{"compound": "orthorhombic Al3La2O9Y", "space_group": "Cmmm, #65", "system": "at 6 GPa", "method": "PBE0@PBE", "computed band gap [eV]": 5.74}
{"compound": "hexagonal Al3C5Zr3", "space_group": "P6_3/mmc, #194", "system": "-3% biaxial strain in the (10-10) plane", "method": "r2SCAN meta-GGA", "density of states within about 0.4 eV of the Fermi energy [states/eV per atom]": 0.085, "E_strained − E_unstrained [meV atom⁻¹]": 33.38, "average in-plane stress (tensile positive) [GPa]": -15.26}
{"compound": "Ba2NbTiO6", "space_group": "P4/mmm", "system": "+4.5% shear strain between [100] and [001]", "method": "DFT (PBEsol)", "remark": "without LO-TO splitting", "ω_max(Γ) [cm⁻¹]": 670}
{"compound": "monoclinic BiCr3Fe3Ga", "space_group": "Pm, #6", "system": "-1.5% uniaxial strain along [100]", "method": "DFT (PBEsol)", "remark": "doubtful", "computed band gap [eV]": 0.00}
{"compound": "orthorhombic RhRu5", "space_group": "Pmm2, #25", "system": "+3% uniaxial strain along [100]", "method": "DFT (PBE)", "density of states within about 0.4 eV of the Fermi energy [states/eV per atom]": 0.943, "E_strained − E_unstrained [meV atom⁻¹]": 16.53, "longitudinal stress in uniaxial tension (+) or compression (−) [GPa]": 12.22}
{"compound": "O2Ti(B)", "space_group": "C2/m, #12", "system": "-2% uniaxial strain along [010]", "method": "GFN1-xTB (tight binding)", "remark": "doubtful", "electron effective mass m* [mₑ]": 2.40, "experimental value": "unstrained TiO2 (anatase, I41/amd): electron mass = 1 m_e (single crystal)"}
{"compound": "WSnSe4", "space_group": "P3m1", "method": "optB88-vdW", "density of states within about 0.2 eV of the Fermi energy [states/eV per atom]": 0.312}
{"compound": "rhombohedral AlGaPSb", "space_group": "R3m, #160", "system": "+1% biaxial strain in the (0001) plane", "method": "MACE-MPA-0 (machine-learned potential)", "E_strained − E_unstrained [meV atom⁻¹]": 1.974, "average in-plane stress (tensile positive) [GPa]": 1.264}
{"compound": "ThOs2Si2", "space_group": "I4/mmm", "system": "+3% uniaxial strain along [001]", "method": "DFT (PBEsol)", "computed band gap [eV]": 0.00}
{"compound": "ordered GaTe0.5Se0.5", "system": "sheet, +2% uniaxial strain along a shortest lattice vector", "method": "vdW-DF-cx", "computed Eg^dir [eV]": 1.249}
{"compound": "Pb2SeTe", "space_group": "R-3m", "method": "DFT (PBE)", "computed Eg^dir [eV]": 0.490, "experimental value": "PbSe0.5Te0.5 (alloy, Fm-3m): band gap = 0.3 eV (300 K, optical gap)"}
{"compound": "TaTiN2", "space_group": "Imm2", "method": "DFT (PBEsol)", "density of states within about 0.2 eV of the Fermi energy [states/eV per atom]": 0.676, "mean Fermi velocity ⟨vF⟩ [10⁵ m/s]": 2.445}
{"compound": "Ag2BaMgP2O8", "space_group": "P-3m1", "method": "DFT-LDA", "computed Eg^dir [eV]": 2.879}
{"compound": "ZrTiN2", "space_group": "P4/mmm", "system": "-0.5% uniaxial strain along [001]", "method": "DFT (PBE)", "density of states within about 0.2 eV of the Fermi energy [states/eV per atom]": 0.428, "E_strained − E_unstrained [meV atom⁻¹]": 0.442, "longitudinal stress in uniaxial tension (+) or compression (−) [GPa]": -2.364}
{"compound": "tetragonal BaEuO6Ti2", "space_group": "I-42m, #121", "method": "MACE-MPA-0 (machine-learned potential)", "V/N [Å³ per atom]": 12.7}
{"compound": "W2MoS3Se3", "system": "sheet", "method": "DFT (PBE)", "unit cell dimension a [Å]": 3.255, "unit cell dimension b [Å]": 16.88, "average nearest-neighbour interatomic distance [Å]": 2.455, "thickness t measured between outermost atomic centres [Å]": 3.438}
{"compound": "orthorhombic HgLaNiSi", "space_group": "Cmmm, #65", "system": "+2% biaxial strain in the (001) plane", "method": "revPBE", "density of states within about 0.2 eV of the Fermi energy [states/eV per atom]": 0.704}
{"compound": "Br4PbSn", "system": "sheet", "method": "DFT (PBEsol)", "conduction band minimum below the vacuum level [eV]": 4.42}
{"compound": "trigonal Al3GaIn2N6", "space_group": "P3m1, #156", "system": "at 10 GPa", "method": "HSE06@PBE", "computed band gap [eV]": 2.30}
{"compound": "hexagonal B4MoV", "space_group": "P-6m2, #187", "method": "DFT (PBE)", "computed band gap [eV]": 0.00}
{"compound": "orthorhombic MoSi6W2", "space_group": "Fmmm, #69", "system": "+1.6% uniaxial strain along [010]", "method": "PET-OMAD-S (machine-learned potential)", "V/N [Å³ per atom]": 13.5}
{"compound": "tetragonal InSe", "space_group": "I4/mcm, #140", "method": "DFT (PBEsol)", "V/N [Å³ per atom]": 26.3}
{"compound": "rhombohedral EuS2Zn", "space_group": "R-3m, #166", "method": "MACE-MPA-0 (machine-learned potential)", "remark": "without LO-TO splitting", "ω_max(Γ) [cm⁻¹]": 263}
{"compound": "gamma′-NNi4", "system": "-1% biaxial strain in the (110) plane", "method": "DFT-LDA", "magnetic moment per atom [μB/atom]": 0.20}
{"compound": "monoclinic FeKSe2", "space_group": "C2/c, #15", "system": "-1.5% biaxial strain in the (001) plane", "method": "SevenNet-0 (machine-learned potential)", "E_strained − E_unstrained [meV atom⁻¹]": 1.004, "average in-plane stress (tensile positive) [GPa]": -0.377}
{"compound": "Cu3Zn3P4", "space_group": "P-43m", "method": "TPSS", "density of states within about 0.2 eV of the Fermi energy [states/eV per atom]": 0.405}
{"compound": "hexagonal ordered Sn0.5Si0.5C", "space_group": "P6_3mc, #186", "system": "+4.5% shear strain between [1-100] and [0001]", "method": "r2SCAN meta-GGA", "remark": "doubtful", "electron effective mass m* [mₑ]": 0.31}
{"compound": "Ge13Si3", "space_group": "Cm", "method": "GFN1-xTB (tight binding)", "computed Eg^dir [eV]": 0.322}
{"compound": "tetragonal ordered MgS0.5Se0.5", "space_group": "P-4m2, #115", "system": "-0.5% uniaxial strain along [110]", "method": "vdW-DF2", "V/N [Å³ per atom]": 26.2}
{"compound": "hexagonal AlB4Ga3N4P4", "space_group": "P-6m2, #187", "system": "+3% biaxial strain in the (0001) plane", "method": "optB88-vdW", "remark": "doubtful: the gap is so narrow that the bands may be inverted", "electron effective mass m* [mₑ]": 0.12}
{"compound": "rhombohedral O3SnZn", "space_group": "R32, #155", "system": "at 7.5 GPa", "method": "HSE06@PBE", "computed band gap [eV]": 3.23, "experimental value": "O3SnZn (phase not stated): band gap = 3.5 eV (1e+20 carriers per cm³)"}
{"compound": "monoclinic N2ScY", "space_group": "C2/m, #12", "method": "DFT (PBEsol)", "formation energy per atom [eV atom⁻¹]": -1.93}